Sr$_{2}$UVO$_{6}$ in P2$_{1}$/c / HSE / calculated band gap: 3.0 eV
CeYTh$_{2}$Se$_{4}$ in P2/m / r²SCAN+rVV10 / nearest neighbours (Y–Se): 2.87 Å / nearest neighbours (Ce–Se): 2.94 Å / nearest neighbours (Th–Se): 2.96 Å
C$_{19}$H$_{12}$F$_{6}$O in Pc / r²SCAN+rVV10 / nearest neighbours (C–H): 1.08 Å / nearest neighbours (C–O): 1.23 Å / nearest neighbours (C–C): 1.34 Å / nearest neighbours (C–F): 1.34 Å
BiInTeS2 in P21/m / r²SCAN+rVV10 / elastic constant (C46): -2.4 GPa
MnP-type palladium monosilicide / r²SCAN / volume: 15 Å³ per atom [lab value: volume 14.51 Å³/atom (diffraction)]
Mg$_{2}$PdBi$_{2}$ in Ibam / HSE / calculated band gap with spin-orbit coupling: 0.00 eV
Hf$_{5}$Te$_{8}$ in C2/m / r²SCAN+rVV10 / nearest neighbours (Hf–Te): 2.82 Å
MnSc$_{2}$HfS$_{6}$ in R3 / r²SCAN / mean Bader basin volume (Mn): 11.8 Å³ / mean Bader basin volume (Sc): 10.2 Å³ / mean Bader basin volume (Hf): 12.3 Å³ / mean Bader basin volume (S): 27.4 Å³
Nb$_{4}$Rh$_{5}$As$_{5}$ in I-4 / r²SCAN / mean Bader basin volume (Nb): 14.2 Å³ / mean Bader basin volume (Rh): 19.0 Å³ / mean Bader basin volume (As): 21.3 Å³
Ti$_{2}$TaSi$_{2}$ in P4/mbm / r²SCAN / states at the Fermi level: 0.41 per eV per atom
Gd3In5O12 in Ia-3d / r²SCAN / electrons per atom (filled shells, In 5p): 0.7 / band centre from the valence band top (filled shells, In 5p): -2.64 eV / electrons per atom (filled shells, O 2p): 4.9 / band centre from the valence band top (filled shells, O 2p): -1.78 eV
SrYCu$_{2}$ in P4/mmm / r²SCAN / states at the Fermi level per eV per atom of its element (Sr 4d): 1.14 / states at the Fermi level per eV per atom of its element (Y 4d): 1.13 / states at the Fermi level per eV per atom of its element (Cu 3d): 0.11
Ca$_{2}$YRuO$_{6}$ in Pc / r²SCAN / bulk modulus: 144 GPa
LaRhPdIn in P-3m1 / r²SCAN / plasma frequency: 4.04 eV / rms Fermi velocity: 4.94 ×10⁵ m/s / resistivity times mean free path: 15.7 ×10⁻¹⁶ Ω m² / lowest plasma frequency: 3.12 eV / highest plasma frequency: 4.43 eV / resistivity times mean free path along best axis: 13.7 ×10⁻¹⁶ Ω m²
Ti$_{4}$Rh$_{5}$Al in P4/mmm / r²SCAN / mean Bader charge (Ti): 1.44 e / mean Bader charge (Rh): -1.55 e / mean Bader charge (Al): 1.98 e
Rb2CdNp2Se6 in C2/m / r²SCAN+rVV10 / field gradient Vzz (Rb): -4.86 ×10²¹ V/m² / field gradient's asymmetry (Rb): 0.25 / quadrupole coupling size (Rb): 15.7 MHz / highest NQR line (Rb): 7.92 MHz / field gradient Vzz (Cd): -3.06 ×10²¹ V/m² / field gradient's asymmetry (Cd): 0.45
Cs$_{3}$KCu$_{2}$F$_{9}$ in P-3m1 / r²SCAN / energy of formation: -2.5 eV per atom
V$_{3}$PdPt$_{4}$ in Pmmm / r²SCAN / largest spin moment within a sphere: 1.69 μB
K3TmSi2O7 in P6_3/mcm / r²SCAN / field gradient Vzz (Si): 2.68 ×10²¹ V/m² / field gradient's asymmetry (Si): 0.20
Rb$_{2}$DyYS$_{4}$ in P2/m / r²SCAN+rVV10 / hole mass (along b): 0.64 m_e / hole mass (along a): 0.64 m_e / hole mass (normal to the ab plane): 4.4 m_e
C$_{2}$PN$_{3}$Cl$_{4}$ in Cmcm / r²SCAN+rVV10 / elastic constant (C11): 20.1 GPa / elastic constant (C12): 13.7 GPa / elastic constant (C13): 0.4 GPa / elastic constant (C22): 29.3 GPa / elastic constant (C23): 1.8 GPa / elastic constant (C33): 34.7 GPa
Pd$_{3}$Pt$_{3}$In$_{2}$ in Pmmm / r²SCAN / elastic constant (C11): 227 GPa / elastic constant (C12): 177 GPa / elastic constant (C13): 168 GPa / elastic constant (C22): 232 GPa / elastic constant (C23): 160 GPa / elastic constant (C33): 229 GPa
C$_{15}$H$_{20}$BrNO$_{3}$ in P2$_{1}$ / r²SCAN+rVV10 / electrons per atom (filled shells, N 2p): 3.3 / band centre from the valence band top (filled shells, N 2p): -5.72 eV / electrons per atom (filled shells, Br 4p): 5.0 / band centre from the valence band top (filled shells, Br 4p): -2.23 eV
Li$_{2}$Ag$_{2}$HgF$_{6}$ in C2/m / r²SCAN shifted to the HSE06 gap / calculated onset above band gap: 0.69 eV / onset of direct absorption at 10 per μm: 4.42 eV / direct absorption at 589 nm: 0.00 per μm / efficiency of an ideal solar cell 0.5 μm thick by direct absorption: 4.0 %